First-principles data

Task: estimate the PBE+D3(BJ) result for MgCdS2 (space group R3m).
Answer: theoretical smallest direct gap 1.835 eV

Task: estimate the DFT-PBEsol result for berndtite (SnS$_2$) (space group P-3m1, trigonal) (-1.2% biaxial strain in the (0001) plane).
Answer: theoretical smallest direct gap 1.792 eV
Experiment gives unstrained SnS2 (P-3m1) a smallest direct gap of 2.88 eV (optical measurement).

Q: What does DFT-PBE give for an atomically thin sheet of GaSbSe$_2$Te (remark: doubtful: the gap is so narrow that the bands may be crossed or inverted)?
A: The theoretical smallest direct gap is 0.948 eV.

Task: estimate the DFT (LDA) result for Pb$_3$ZrSn$_2$O$_9$ (space group Pmm2, orthorhombic).
Answer: theoretical smallest direct gap 2.070 eV

Q: What does HSE06@PBE give for Sr$_2$BN$_2$I (space group R-3m, rhombohedral)?
A: The theoretical smallest direct gap is 4.098 eV.

Task: estimate the HSE06@PBE result for Ba$_2$BiTaO$_6$ (space group I4/m, tetragonal) (+1.2% uniaxial strain along [001]).
Answer: theoretical smallest direct gap 3.841 eV
Experimentally, Ba2BiTaO6 (R-3) has a band gap of 3.2 eV (film, 40 nm, optical absorption).

Task: estimate the GW (G₀W₀@PBE) result for ordered GaSe$_{0.75}$S$_{0.25}$ (space group P3m1, trigonal) (+2% biaxial strain in the (0001) plane).
Answer: theoretical smallest direct gap 1.162 eV

Q: What does DFT-PBEsol give for Zr$_2$TiGeO$_8$ (space group Cm, monoclinic) (at 10 GPa)?
A: The theoretical smallest direct gap is 3.583 eV.

Task: estimate the rSCAN result for TiRuO$_3$ (space group R3c, rhombohedral).
Answer: theoretical smallest direct gap 0.627 eV

Task: estimate the DFT-HSE06 result for ordered ZnS$_{0.4}$Se$_{0.6}$ (space group I-4m2, tetragonal) (+0.5% biaxial strain in the (100) plane).
Answer: theoretical smallest direct gap 2.499 eV
When ZnS0.4Se0.6 (alloy, F-43m) is measured, the band gap is 2.83 eV (film, optical transmittance).

Task: estimate the DFT-HSE06 result for ordered Hf$_{0.5}$Zr$_{0.25}$Ti$_{0.25}$O$_2$ (space group Pmm2, orthorhombic).
Answer: theoretical smallest direct gap 3.796 eV

Q: What does RPBE give for diamond (C) (-2% biaxial strain in the (001) plane)?
A: The theoretical smallest direct gap is 5.488 eV.
Experimentally, unstrained C (diamond, Fd-3m) has a smallest direct gap of 7.3 eV (Γ25'v to Γ15c).

Task: estimate the HSE06@PBE result for ordered Ge$_{0.5}$Si$_{0.5}$O$_2$ (space group Cmmm, orthorhombic) (+3% shear strain between [010] and [100]).
Answer: theoretical smallest direct gap 4.649 eV

Task: estimate the GW (G₀W₀@LDA) result for zincite (ZnO).
Answer: theoretical smallest direct gap 2.428 eV
In the lab, it shows a band gap of 3.3 eV (adamantine, 300 K).

Task: estimate the DFT-PBEsol result for Mg$_2$Si (space group Fm-3m, cubic).
Answer: theoretical smallest direct gap 1.937 eV
Experimentally, it has a smallest direct gap of 2.27 eV (antifluorite, E0 transition at k = 0, tentative assignment, electroreflectance).

Q: What does optB88-vdW give for an atomically thin sheet of Sb$_2$Te$_3$?
A: The theoretical smallest direct gap is 0.857 eV.

Q: What does HSE06@PBE give for ordered InGa$_{0.5}$Al$_{0.5}$O$_3$ (space group R3, rhombohedral) (at 4 GPa)?
A: The theoretical smallest direct gap is 4.089 eV.

Task: estimate the DFT-HSE06 result for ordered PbHf$_{0.5}$Ti$_{0.5}$O$_3$ (space group P4/mmm, tetragonal) (at 2 GPa).
Answer: theoretical smallest direct gap 2.833 eV

Task: estimate the DFT-PBE result for InGaAlP$_3$ (space group Cm, monoclinic) (+0.75% biaxial strain in the (100) plane).
Answer: theoretical smallest direct gap 1.432 eV

Q: What does HSE06@PBE give for HfSnO$_4$ (space group P4/mmm, tetragonal)?
A: The theoretical smallest direct gap is 2.510 eV.

Q: What does HSE03 give for Ge$_5$Si$_9$ (space group R3m, rhombohedral)?
A: The theoretical smallest direct gap is 1.425 eV.

Task: estimate the DFT-PBEsol result for ordered Cd$_{0.8}$Hg$_{0.2}$S (space group Imm2, orthorhombic) (+1% biaxial strain in the (001) plane).
Answer: theoretical smallest direct gap 0.613 eV

Task: estimate the PBE0 result for PbGeP$_2$ (space group P3m1, trigonal) (-3.6% biaxial strain in the (0001) plane) (remark: doubtful: the step to a band edge, which was taken from another method's bands, may not hold here).
Answer: theoretical smallest direct gap 2.046 eV

Q: What does SCAN give for La$_2$ScAlO$_6$ (space group R-3, rhombohedral)?
A: The theoretical smallest direct gap is 5.018 eV.

Task: estimate the r²SCAN+D3(BJ) result for Ga2AlN3 (space group P3m1).
Answer: theoretical smallest direct gap 3.135 eV
As measured, Ga2AlN3 (alloy, P63mc) has a band gap of 4.09 eV (film, photoluminescence peak).

Task: estimate the HSE06@PBE result for ordered Hf$_{0.5}$Zr$_{0.5}$O$_2$ (space group P-4m2, tetragonal) (at 2 GPa).
Answer: theoretical smallest direct gap 6.361 eV

Task: estimate the DFT-PBE result for ScLuO$_3$ (space group P3m1, trigonal).
Answer: theoretical smallest direct gap 3.989 eV

Task: estimate the B3LYP result for LiCa$_2$LaTi$_4$O$_{12}$ (space group I4/mmm, tetragonal) (at 4 GPa).
Answer: theoretical smallest direct gap 3.812 eV

Task: estimate the HSE06@PBE result for Ge3SiO8 (space group Cmmm) (+3% biaxial strain in the (001) plane).
Answer: theoretical smallest direct gap 3.851 eV

Q: What does optB88-vdW give for AlNbO$_4$ (space group P-4m2, tetragonal) (at 2 GPa)?
A: The theoretical smallest direct gap is 2.224 eV.

Task: estimate the revPBE result for CuAlC$_2$O$_6$ (space group R-3, rhombohedral) (+1.5% biaxial strain in the (0001) plane).
Answer: theoretical smallest direct gap 1.427 eV

Task: estimate the DFT-PBE result for cubic perovskite YAlO$_3$.
Answer: theoretical smallest direct gap 3.484 eV